| Formula | Symmetry | measured | Method | V/N [Å3/atom] |
|---|---|---|---|---|
| TiNbSi | I4/mmm, no. 139 | - | r2SCAN | 15.8 |
| NdPd2Ag5 | I4/mmm | - | PBEsol | 17.5 |
| RhSiI | P4/nmm | - | optB86b-vdW | 27.7 |
| Rb2NdScSe4 | R-3m | - | r2SCAN+rVV10 | 30.0 |
| Rb$_2$AgF$_5$ | P4/mmm, no. 123 | - | r2SCAN | 19.9 |
| NiMn$_2$Cl$_6$ | Pnnm, no. 58 | - | r2SCAN+U | 21.6 |
| CsPo | P$\bar{6}$2m, no. 189 | - | r2SCAN+rVV10 | 55.5 |
| P2S8 | C2/c | - | r2SCAN+D4 | 25.6 |
| Sr14(O2)15 | P-1 | - | r2SCAN | 14.8 |
| Li3Sc2Al2B2 | P-6m2 | - | PBE | 16.7 |
| GdPdSi | Pnma, no. 62 | - | r2SCAN | 19.2 |
| AgAuF6 | R-3 | - | r2SCAN | 16.9 |
| YNi$_5$ | F$\bar{4}$3m, no. 216 | YNi5 (P6/mmm): volume 13.65 Å³/atom (diffraction) | PBE | 13.4 |
| Gd$_2$RuH$_6$ | Fm$\bar{3}$m, no. 225 | - | r2SCAN | 10.4 |
| CsKSn$_2$I$_6$ | R3, no. 146 | - | r2SCAN+rVV10 | 45.4 |
| K$_2$MgCdBr$_6$ | C2/m, no. 12 | - | r2SCAN | 29.2 |
| YOsO4 | P2/c | - | r2SCAN | 12.3 |
| Th$_6$ZnGe$_2$ | I4/mcm, no. 140 | - | r2SCAN | 27.7 |
| RbAgHgTe$_2$ | P3m1, no. 156 | - | HSEsol | 33.3 |
| Rh$_2$O$_3$ | R$\bar{3}$m, no. 166 | - | r2SCAN | 11.1 |
| Li$_4$Co$_3$CrO$_8$ | R$\bar{3}$m, no. 166 | - | r2SCAN+U | 8.1 |
| Lu2MnCrO7 | Imma | - | r2SCAN+U | 10.8 |
| TiVNiBe | F$\bar{4}$3m, no. 216 | - | r2SCAN | 12.3 |
| CuZnBS$_3$ | Cc, no. 9 | - | r2SCAN | 15.8 |
| PbS | I4$_1$/a, no. 88 | PbS (Fm-3m): volume 25.91 Å³/atom (150 K, diffraction) | PBE | 46.2 |
| NaSbTeSe | R3m, no. 160 | - | HSE06+D3 | 26.4 |
| LiCdVO$_4$ | Cmcm, no. 63 | - | r2SCAN+U | 12.3 |
| BaCaTe$_2$ | I4$_1$/amd, no. 141 | - | r2SCAN+rVV10 | 37.9 |
| orthorhombic TlCuFe₂S₄ | Fmm2, no. 42 | - | r2SCAN+rVV10 | 25.3 |
| tetragonal PrCo₂Ge₂ | I4/mmm, no. 139 | - | PBE | 16.9 |
| LuHf$_2$TaO$_8$ | Cmc2$_1$, no. 36 | - | r2SCAN | 11.5 |
| PbSiO3 | R-3 | PbSiO3 (P2/c): volume 14.93 Å³/atom (diffraction) | r2SCAN+rVV10 | 14.1 |